{"compound": "Pd", "space_group": "Im-3m", "lab value": "Pd (Fm-3m): volume 14.71 Å³/atom (diffraction)", "method": "AM05", "atomic volume [Å³ per atom]": 14.6}
{"compound": "Ni3Mn3GeP2", "space_group": "P-6", "method": "r2SCAN", "remark": "doubtful: it includes the strain energy of another functional's geometry", "heat of formation [eV atom⁻¹]": -0.52}
{"compound": "Cs4As3Cl3", "space_group": "Cm", "method": "HSE06@PBE", "computed energy gap [eV]": 1.03}
{"compound": "Ni6Pt", "space_group": "R-3m", "system": "spin polarization neglected", "method": "PBE", "cell parameter a [Å]": 2.584, "unit-cell parameter c [Å]": 42.70, "crystal density [g/cm3]": 11.04, "mean NN distance [Å]": 2.481}
{"compound": "HgSrBaAs2", "space_group": "P3m1", "method": "PBEsol", "heat of formation [eV atom⁻¹]": -0.80}
{"compound": "polar corundum FeGaO3", "method": "SCAN", "remark": "not the ground state; doubtful: it includes the strain energy of another functional's geometry", "heat of formation [eV atom⁻¹]": -1.84}
{"compound": "copper aluminum ditelluride (CuAlTe2)", "space_group": "P3m1", "system": "(0001)-plane biaxial strain: -2%", "lab value": "unstrained CuAlTe2 (chalcopyrite, I-42d): density 5.5 g/cm³", "method": "PBEsol", "cell parameter a [Å]": 4.149, "unit-cell parameter c [Å]": 7.045, "crystal density [g/cm3]": 5.465, "mean NN distance [Å]": 2.530, "minimum distance from Al to its nearest neighbors [Å]": 2.550, "maximum first-shell Al–neighbour separation r_max [Å]": 2.692}
{"compound": "ordered In0.5Ga0.5Te", "space_group": "Pmn21", "method": "PET-OMAD-S (machine-learned potential)", "atomic volume [Å³ per atom]": 27.7}
{"compound": "zirconium diselenide (ZrSe2)", "space_group": "P42/nmc", "lab value": "ZrSe2 (P-3m1): density 5.47 g/cm³", "method": "LDA", "crystal density [g/cm3]": 6.068, "mean NN distance [Å]": 2.655, "cell parameter a [Å]": 4.559, "unit-cell parameter c [Å]": 6.560, "mean Se-site bond distance (CN = 2) [Å]": 2.655}
{"compound": "ScLuO3", "space_group": "R-3c", "method": "PBEsol", "shear modulus (VRH average) [GPa]": 49.18, "modulus of elasticity (Hill average) [GPa]": 132.2, "elastic constant C11 [GPa]": 263.0, "elastic constant C12 [GPa]": 191.9, "elastic constant C13 [GPa]": 77.43, "elastic constant C33 [GPa]": 156.2}
{"compound": "R8 Si", "space_group": "R-3", "system": "+0.5% biaxial strain in the (0001) plane", "lab value": "unstrained Si (cubic, Fd-3m): density 2.33 g/cm³ (298 K)", "method": "PBEsol", "cell parameter a [Å]": 9.415, "unit-cell parameter c [Å]": 5.588, "crystal density [g/cm3]": 2.609, "mean NN distance [Å]": 2.364, "minimum distance from Si to its nearest neighbors [Å]": 2.363, "maximum first-shell Si–neighbour separation r_max [Å]": 2.421}
{"compound": "LaRu2P2", "space_group": "I4/mmm", "method": "LAK", "atomic volume [Å³ per atom]": 18.4}
{"compound": "cubic perovskite potassium bismuthate", "space_group": "Pm-3m", "method": "rSCAN", "electronic DOS in a window of about ±0.2 eV centered on the Fermi energy [states/eV per atom]": 0.315}
{"compound": "Ta2ZrC3", "space_group": "C2/c", "method": "PBEsol", "electronic DOS in a window of about ±0.4 eV centered on the Fermi energy [states/eV per atom]": 0.292}
{"compound": "B2 WTa", "method": "AM05", "electronic DOS in a window of about ±0.2 eV centered on the Fermi energy [states/eV per atom]": 0.690, "average electron speed at the Fermi level [10⁵ m/s]": 7.079}
{"compound": "rutile tin dioxide", "system": "(001)-plane biaxial strain: +3%", "lab value": "unstrained SnO2 (rutile, P42/mnm): highest zone-centre phonon 779.5 cm⁻¹ (powder, 80 K, Raman spectroscopy)", "method": "PBE+D3", "remark": "without LO-TO splitting", "ω_max(Γ) [cm-1]": 654}